Task: estimate the revPBE result for Al1 O6 Y3 in Cm (remark: doubtful: it includes the strain energy of another functional's geometry).
Answer: formation energy -3.11 eV/atom

Task: estimate the PET-OMAD-S (machine-learned potential) result for C2 Mo1 Zr1 in P4/mmm (-1.5% biaxial strain in the (001) plane).
Answer: volume 11.0 Å³/atom

Q: What does GGA-PBE give for LiNbO3-type MnSnO₃ (remark: doubtful: it includes the strain energy of another functional's geometry)?
A: The formation energy is -1.46 eV/atom.

Q: What does GGA-PBE give for ordered Sn₀.₆Ge₀.₂Si₀.₂ in R3m (-3% biaxial strain in the (0001) plane, other dimensions held)?
A: The mean distance to the nearest neighbour is 2.590 Å, the shortest distance from Sn to its first shell of neighbours is 2.603 Å and the longest distance from Sn to its first shell of neighbours is 2.847 Å.

Q: What does PBE+D3(BJ) give for ordered MoS₁.₂₅Se₀.₇₅ in Cm (-2.4% biaxial strain in the (100) plane)?
A: The longest distance from S to its first shell of neighbours is 2.391 Å and the strain normal to the (100) plane is 0.912 %.

Q: What does GGA-PBE give for La1 Lu1 O6 Y2 in P3m1 (-2.25% biaxial strain in the (0001) plane)?
A: The volume is 13.9 Å³/atom.

Q: What does GGA-PBE give for Al1 Ga1 N1 P1 in P3m1 (-1.2% uniaxial strain along [11-20])?
A: The volume is 16.0 Å³/atom.

Q: What does vdW-DF-cx give for Na2NiO2 in P-3m1?
A: The largest spin moment on one atom is 0.991 μB.

Q: What does GGA-PBEsol give for ordered SnS₁.₂₅Se₀.₇₅ in Cm?
A: The electron effective mass is 0.36 m_e.

Task: estimate the SevenNet-l3i5 (machine-learned potential) result for ordered ScIn₀.₅Ga₀.₅Se₃ in P3̄m1.
Answer: formation energy -0.88 eV/atom

Q: What does AM05 give for Cu1 Ge1 In1 Se4 in I4̄ (+1% biaxial strain in the (001) plane)?
A: The energy relative to the unstrained cell is 0.589 meV/atom and the mean in-plane stress, positive in tension is 0.374 GPa.

Q: What does BLYP give for Cr2 Nb1 Si6 in C222?
A: The density of states within about 0.2 eV of the Fermi level is 0.448 states/eV per atom.

Task: estimate the PBE+D2 result for Cl4 Zr1 in P2/c (at 6 GPa).
Answer: electron effective mass 1.25 m_e

Q: What does PBE+D3 give for Sb2 Se2 Te1 in R3̄m (+3% biaxial strain in the (0001) plane) (remark: without LO-TO splitting)?
A: The highest zone-center phonon is 176 cm-1.

Q: What does r²SCAN give for Ba2 F12 Mn2 V1 in P1̄?
A: The largest spin moment on one atom is 4.490 μB.

Q: What does GGA-PBE give for Ti3W9Al4 in C2?
A: The lattice constant a is 7.084 Å, the lattice constant b is 7.104 Å, the lattice constant c is 9.988 Å, the density is 12.60 g/cm³, the mean distance to the nearest neighbour is 2.564 Å and the β of the conventional cell is 90.16 °.

Task: estimate the GGA-PBEsol result for Si2CGe in I-42d (+1% biaxial strain in the (001) plane) (remark: without LO-TO splitting).
Answer: highest zone-center phonon 694 cm-1

Task: estimate the PET-OMAD-S (machine-learned potential) result for ordered In₀.₂₅Ga₀.₇₅P₀.₂₅As₀.₇₅ in Pmm2 (-3% uniaxial strain along [010]).
Answer: volume 23.0 Å³/atom

Task: estimate the SCAN result for NaCl-type SnTe.
Answer: volume 31.7 Å³/atom
Measurements on it find a volume of 31.55 Å³/atom (diffraction).

Q: What does r²SCAN+D3(BJ) give for Ge2SiC3 in P3m1?
A: The volume is 11.6 Å³/atom.

Q: What does PET-OMAD-S (machine-learned potential) give for SnSi4C5 in P3m1 (remark: without LO-TO splitting)?
A: The highest zone-center phonon is 898 cm-1.

Q: What does GGA-PBE give for In1 S1 in I4/mcm (+2.25% uniaxial strain along [110])?
A: The calculated smallest direct gap is 0.229 eV.
Experimentally, unstrained In1 S1 (β, orthorhombic) has a smallest direct gap of 2.58 eV.

Q: What does GGA-PBE give for Al2 As2 In1 P1 in Imm2 (remark: without LO-TO splitting)?
A: The highest zone-center phonon is 414 cm-1.

Task: estimate the GGA-PBE result for Cd1 Pb2 Se1 Te2 in P3̄m1.
Answer: volume 31.3 Å³/atom

Task: estimate the r²SCAN result for Cu1 La1 O1 S1 in P4/nmm (+3% uniaxial strain along [110], other dimensions held).
Answer: calculated smallest direct gap 1.905 eV
As measured, unstrained Cu1 La1 O1 S1 (P4/nmm) has a band gap of 3.1 eV (298 K).

Task: estimate the PET-OMat-S (machine-learned potential) result for Hf1 N3 Ti1 Zr1 in C2/m (+0.5% biaxial strain in the (001) plane).
Answer: energy relative to the unstrained cell 0.699 meV/atom and mean in-plane stress, positive in tension 2.044 GPa

Q: What does GGA-PBEsol give for zinc-blende GaN in F-43m (+3% biaxial strain in the (110) plane, other dimensions held)?
A: The electron effective mass is 0.13 m_e.
Measurements on unstrained GaN (zincblende, F-43m) find an electron mass of 0.15 m_e.

Task: estimate the GGA-PBEsol result for ordered Ta₀.₅Nb₀.₅As in Imm2 (-0.5% biaxial strain in the (001) plane) (remark: without LO-TO splitting).
Answer: highest zone-center phonon 278 cm-1

Q: What does r²SCAN give for Zn4CI4 in I4/mmm?
A: The formation energy is 0.32 eV/atom.

Task: estimate the GGA-PBE result for C2 N4 O1 Y2 in C2/c.
Answer: volume 12.0 Å³/atom

Task: estimate the RPBE result for Se2 Sn1 in I4̄2d.
Answer: calculated band gap 1.51 eV
In the lab, Se2 Sn1 (P-3m1) shows a band gap of 1.23 eV (piezoreflectance and absorption).

Q: What does PET-MAD-S 1.6 (machine-learned potential) give for O5 Ta2 in Pmmn (+1% biaxial strain in the (100) plane)?
A: The energy relative to the unstrained cell is 2.946 meV/atom and the mean in-plane stress, positive in tension is 3.394 GPa.